crystal	symmetry	system	method	remark	result	experiment
nickel silver silicide (NiAg₂Si)	I4̄m2	-	PET-OMat-S (machine-learned potential)	without LO-TO splitting	highest Γ-point phonon frequency 204 cm^-1	-
lithium niobium oxide (Li₃NbO₄)	C2/m	-	HSE06	-	atomic volume 9.3 Å^3/atom	volume = 9.39 Å³/atom (20 K, diffraction)
intermetallic SrAg₅Ga	I4̄m2	-	PBEsol	-	intrinsic resistivity at 300 K 20.0 μΩ·cm	-
ScZnAlO4	R3m	-	PET-OMAD-S (machine-learned potential)	-	B0 180 GPa	-
intermetallic NbAl₇	P2/m	-	r2SCAN	-	intrinsic resistivity at 300 K 16.1 μΩ·cm	-
indium aluminum antimonide (InAlSb₂)	P4̄m2	-	DD-RSH-CAM	-	calculated energy band gap 0.89 eV	-
intermetallic Pd₇Au	Fm3̄m	-	GFN1-xTB (tight binding)	-	elastic constant C11 137.1 GPa; elastic constant C12 145.2 GPa; elastic constant C44 26.54 GPa	-
intermetallic CaLaZn	Cm	-	r2SCAN+SOC	-	near-Fermi-level density of states (DOS, window half-width ≈ 0.4 eV) 0.913 states/eV per atom	-
intermetallic Rh₃Sn	Pm3̄m	-	LDA	-	E_f -0.18 eV per atom	-
iridium germanide (IrGe)	P2₁3	-	HISS	-	B0 255 GPa	-
rubidium sodium cadmium sulfide (RbNaCdS₂)	I4̄m2	-	PBEsol	-	direction-averaged hole mass mh (harmonic mean) 0.671 m₀; isotropic shear modulus μ (Hill approximation) 9.36 GPa; Young's modulus E in the Hill approximation 24.75 GPa; elastic constant C11 56.15 GPa; elastic constant C12 11.54 GPa	-
NaCl-type BaO	-	-	r2SCAN	-	static dielectric constant κ 58.8	static permittivity = 34 (298 K)
intermetallic Ag₅Cu₃	P4/mmm	-	HSE06	-	E_f 0.03 eV per atom	-
Mg₂Al₂S₂Se₃	P3̄m1	-	vdW-DF-C09	-	atomic volume 22.0 Å^3/atom	-
GaAlB₂P₄	Amm2	-	r2SCAN	-	direction-averaged hole mass mh (harmonic mean) 0.277 m₀	-
intermetallic LaCo	R3̄m	-	LDA	-	near-Fermi-level density of states (DOS, window half-width ≈ 0.2 eV) 1.567 states/eV per atom; average vF 1.641 10⁵ m/s	-
hafnium zirconium oxide (HfZrO₂)	P321	-	HSE06	-	ZrO–HfO mixing energy (P6̄2m endmembers as reference) 0.279 meV per atom	-
titanium silver boride (TiAgB)	Cmcm	-2.4% (100) biaxial strain	r2SCAN	-	lowest optical-branch frequency at the BZ center (negative for an imaginary mode) 151.1 cm^-1	-
Al3BSb4	R3m	-	r2SCAN	-	near-Fermi-level density of states (DOS, window half-width ≈ 0.2 eV) 0.030 states/eV per atom	-
VNb3C2P2	P3m1	-	PBEsol	-	near-Fermi-level density of states (DOS, window half-width ≈ 0.2 eV) 0.380 states/eV per atom; isotropic shear modulus μ (Hill approximation) 153.1 GPa; Young's modulus E in the Hill approximation 378.9 GPa; elastic constant C11 395.9 GPa; elastic constant C12 124.3 GPa; elastic constant C13 180.6 GPa	-
mercury zinc cadmium telluride (HgZn₂CdTe₄)	Pm	-	HSE12	-	calculated energy band gap 1.58 eV	-
HfZrTiTeO₅	P1	-	r2SCAN+D3(BJ)	-	atomic volume 17.1 Å^3/atom	-
intermetallic NiAu₂Ga	Pmmm	-	LDA	-	near-Fermi-level density of states (DOS, window half-width ≈ 0.2 eV) 0.606 states/eV per atom; average vF 5.013 10⁵ m/s	-
lead tin zinc selenide (Pb₂SnZnSe₄)	Pm	in the Pb₂SnZnS₄ lattice	optB88-vdW	-	calculated energy band gap 0.45 eV	-
yttrium gallium arsenide (YGaAs₂)	P4̄m2	-	PET-MAD-S 1.6 (machine-learned potential)	-	E_f -0.69 eV per atom	-
intermetallic BaCu₂Ga	R3̄m	-	r2SCAN	-	E_f -0.25 eV per atom	-
BaAu₂SiSe₄	I222	-	r2SCAN0	-	calculated energy band gap 2.45 eV	-
PbSn₂SSe₂	P3̄m1	-	LAK	-	calculated energy band gap 0.17 eV	-
rhombohedral BiFeO₃	R3c	ε_biax = -3% in the (0001) plane, all other strains zero	LAK	-	maximum spin magnetic moment on a single atom 4.000 μB	BiFeO3 (R3c): ordered moment = 3.9 μB (for Fe, give or take 0.2, including the spin that spreads onto neighbouring oxygen, at 5 K, by inelastic neutron scattering, on a single crystal)
Mg3P2	P-3m1	-	PET-OMAD-S (machine-learned potential)	without LO-TO splitting	highest Γ-point phonon frequency 336 cm^-1	-
hafnium zirconium titanium sulfide (Hf₂ZrTiS₈)	Pm	-	HSE06+D3	-	max. Γ phonon freq. (computed cell) 367.4 cm^-1	-
potassium sodium cadmium telluride (KNaCdTe₂)	I4̄m2	-	WC	-	direction-averaged hole mass mh (harmonic mean) 0.259 m₀; isotropic shear modulus μ (Hill approximation) 4.76 GPa; Young's modulus E in the Hill approximation 13.21 GPa; elastic constant C11 39.29 GPa; elastic constant C12 9.22 GPa	-